When Ag1 Ga2 Pt3 (space group P4/mmm) is calculated with PET-MAD-S 1.6 (machine-learned potential), the elastic constant C44 is 41.88 GPa, the Poisson's ratio (Hill average) is 0.378, the longitudinal speed of sound in a polycrystal is 3.724 km/s, the transverse speed of sound in a polycrystal is 1.652 km/s and the elastic Debye temperature is 224.0 K.
When Ir1 Ni1 O4 (space group I4_1md) is calculated with r2SCAN (remark: doubtful), the elastic constant C44 is 91.27 GPa, the Poisson's ratio (Hill average) is 0.318, the longitudinal speed of sound in a polycrystal is 6.317 km/s, the transverse speed of sound in a polycrystal is 3.266 km/s and the elastic Debye temperature is 507.0 K.
When C1 Mn3 Si1 (space group I4/mcm) is calculated with MACE-MPA-0 (machine-learned potential), the elastic constant C44 is 41.15 GPa, the highest zone-centre vibration of the computed cell is 553.7 cm⁻¹, the Poisson's ratio (Hill average) is 0.320, the longitudinal speed of sound in a polycrystal is 6.488 km/s, the transverse speed of sound in a polycrystal is 3.340 km/s and the elastic Debye temperature is 510.1 K.
When Au1 Fe1 Pt2 (space group P4/mmm) is calculated with EAM (force field) (remark: doubtful: it relaxed to a cell whose proportions differ from the given one's by over 8%), the elastic constant C44 is 68.29 GPa, the Poisson's ratio (Hill average) is 0.399, the longitudinal speed of sound in a polycrystal is 3.875 km/s, the transverse speed of sound in a polycrystal is 1.587 km/s and the elastic Debye temperature is 220.8 K.
When Cd4 Fe1 O1 Se4 (space group I-4) is calculated with SevenNet-l3i5 (machine-learned potential), the elastic constant C44 is 18.38 GPa, the Poisson's ratio (Hill average) is 0.386, the longitudinal speed of sound in a polycrystal is 3.556 km/s, the transverse speed of sound in a polycrystal is 1.535 km/s and the elastic Debye temperature is 175.8 K.
When Mo1 O3 (space group P4/nmm) is calculated with PBEsol, the elastic constant C44 is 45.75 GPa, the Poisson's ratio (Hill average) is 0.238, the longitudinal speed of sound in a polycrystal is 7.231 km/s, the transverse speed of sound in a polycrystal is 4.240 km/s and the elastic Debye temperature is 580.6 K. Measurements on Mo1 O3 (Pnma) find a Debye temperature of 340 K (calorimetric, specific heat).
We ran PET-MAD-S 1.6 (machine-learned potential) on Ag3 Cu2 (space group P4mm) and found that its elastic constant C44 is 54.56 GPa, its Poisson's ratio (Hill average) is 0.354, its longitudinal speed of sound in a polycrystal is 3.808 km/s, its transverse speed of sound in a polycrystal is 1.812 km/s and its elastic Debye temperature is 246.1 K.
When Co2 Fe1 Ni2 (space group I4mm) is calculated with PET-OMat-S (machine-learned potential), the elastic constant C44 is 118.5 GPa, the Poisson's ratio (Hill average) is 0.282, the longitudinal speed of sound in a polycrystal is 5.641 km/s, the transverse speed of sound in a polycrystal is 3.107 km/s and the elastic Debye temperature is 464.2 K.
We ran r2SCAN on rutile TiO2 and found that its elastic constant C44 is 128.0 GPa, its Poisson's ratio (Hill average) is 0.282, its longitudinal speed of sound in a polycrystal is 9.634 km/s, its transverse speed of sound in a polycrystal is 5.307 km/s and its elastic Debye temperature is 806.7 K. Experimentally, it has a C44 of 124.43 GPa (rutile, single crystal, 298 K), a Poisson's ratio of 0.28 (296 K, purity 99.6%, sample density 4.01 g/cm3), a longitudinal speed of sound of 9.26 km/s (Voigt-Reuss-Hill average of measured elastic constants), a transverse speed of sound of 5.04 km/s (rutile, isotropic polycrystalline average) and a Debye temperature of 778.1 K (rutile, 298 K, from elastic constants, Hill average of single-crystal elastic constants, resonance).
When Mg4Pt2GaSi (space group P-6m2) is calculated with MACE-MPA-0 (machine-learned potential), the elastic constant C44 is 48.29 GPa, the Poisson's ratio (Hill average) is 0.271, the longitudinal speed of sound in a polycrystal is 4.851 km/s, the transverse speed of sound in a polycrystal is 2.720 km/s and the elastic Debye temperature is 347.9 K.
When Ge1 Ru1 Ta1 (space group P-6m2) is calculated with PET-OMAD-S (machine-learned potential), the elastic constant C44 is 56.73 GPa, the Poisson's ratio (Hill average) is 0.346, the longitudinal speed of sound in a polycrystal is 4.957 km/s, the transverse speed of sound in a polycrystal is 2.403 km/s and the elastic Debye temperature is 325.7 K.
When Fe5 Rh3 (space group Im-3m) is calculated with LDA, the elastic constant C44 is 130.5 GPa, the largest spin moment on one atom is 2.911 μB, the magnetocrystalline anisotropy (positive for an easy axis) is 0.000 meV/atom, the magnetocrystalline anisotropy per volume (positive for an easy axis) is 0.000 MJ/m³, the orbital moment of the most magnetic element is 0.073 μB and the Poisson's ratio (Hill average) is 0.317.
We ran PET-OMAD-S (machine-learned potential) on Au6 Mg1 Pd1 (space group I4/mmm) and found that its elastic constant C44 is 39.45 GPa, its Poisson's ratio (Hill average) is 0.394, its longitudinal speed of sound in a polycrystal is 3.441 km/s, its transverse speed of sound in a polycrystal is 1.442 km/s and its elastic Debye temperature is 190.7 K.
We ran PET-OMAD-S (machine-learned potential) on Ag2 Ga1 In1 Y4 (space group R-3m) and found that its elastic constant C44 is 23.92 GPa, its Poisson's ratio (Hill average) is 0.317, its longitudinal speed of sound in a polycrystal is 3.894 km/s, its transverse speed of sound in a polycrystal is 2.015 km/s and its elastic Debye temperature is 234.6 K.
We ran PET-OMAD-S (machine-learned potential) on Ca2PdAl3 (space group P63/mmc) and found that its elastic constant C44 is 50.24 GPa, its Poisson's ratio (Hill average) is 0.223, its longitudinal speed of sound in a polycrystal is 5.809 km/s, its transverse speed of sound in a polycrystal is 3.470 km/s and its elastic Debye temperature is 423.5 K.
When Cr1 Rh5 (space group P-62m) is calculated with MACE-MPA-0 (machine-learned potential), the elastic constant C44 is 100.5 GPa, the Poisson's ratio (Hill average) is 0.292, the longitudinal speed of sound in a polycrystal is 6.112 km/s, the transverse speed of sound in a polycrystal is 3.315 km/s and the elastic Debye temperature is 459.8 K.